Calculated properties

| Crystal | Space group | Method | Formation enthalpy [eV atom⁻¹] | experiment |
|---|---|---|---|---|
| gallium mononitride | - | DFT (r2SCAN) | -0.64 | formation enthalpy -160 kJ/mol (298 K, thermochemical tables) |
| lanthanum oxytelluride | #139 | DFT (LDA) | -3.22 | - |
| W10O29 | #10 | LAK | -2.40 | formation enthalpy -16200 kJ/mol for W20O58, or -2.15 eV/atom (monoclinic) |
| full-Heusler LiPd2Ge | - | r2SCANh | -0.63 | - |
| monoclinic tungsten(IV) oxide | #14 | r2SCAN+D4 | -2.12 | formation enthalpy -570 kJ/mol (298 K) |
| cubic silicon diphosphate | #205 | DFT-PBEsol | -2.36 | - |
| Re3B | #63 | r2SCAN0 | -0.29 | - |
| NaIn(TeO3)2 | Pbca | HSE06, corrected for spin-orbit coupling | -1.30 | - |
| BaV6O11 | #194 | HSE06+D3 | -2.77 | - |
| tetragonal lanthanum carbide | - | MACE-MPA-0 (a learned potential that was trained on PBE), at its own relaxed structure and not DFT's | -0.17 | formation enthalpy -17 kcal/mol, or -0.246 eV/atom (298 K) |
| YAg | #221 | DFT (r2SCAN) | -0.32 | formation enthalpy -53.6 kJ/mol |
| monoclinic caesium dihydrogen phosphate | #11 | optB88-vdW | -1.93 | formation enthalpy -374 kcal/mol (298 K) |
| K3B6O10Cl | R3m | LAK | -2.55 | - |
| sodium octaborate | #14 | hybrid DFT (HSE06) | -2.50 | formation enthalpy -5902.8 kJ/mol (298 K) |
| L12 YPt3 | - | r2SCAN+D3 | -1.07 | formation enthalpy -348 kJ/mol (give or take 0.021, by direct synthesis calorimetry) |
| BiVO2(SeO3)2 | #14 | MS2 | -1.37 | - |
| tetragonal iron hemiboride | #140 | HSE06+D3 | -0.20 | formation enthalpy -71.13 kJ/mol, or -0.2457 eV/atom (298 K) |
| thallium bismuth disulfide | #166 | HSEsol | -0.42 | - |
| CoF2 | P42/mnm | r2SCAN+rVV10 | -2.26 | formation enthalpy -692 kJ/mol (298 K) |
| Na2ZnGe2Se6 | #140 | vdW-DF3-opt2 | -0.59 | - |
| trieuropium tetrasulfide | #220 | DFT (r2SCAN) | -2.21 | - |
| L12 TaRh3 | - | r2SCAN+rVV10, corrected for spin-orbit coupling | -0.65 | - |
| ScRh3 | Pm-3m | BEEF-vdW, with its ensemble's spread | -0.63 | formation enthalpy -206.8 kJ/mol (powder, direct synthesis calorimetry) |
| CuAlTe2 | I-42d | DFT-PBE | -0.34 | - |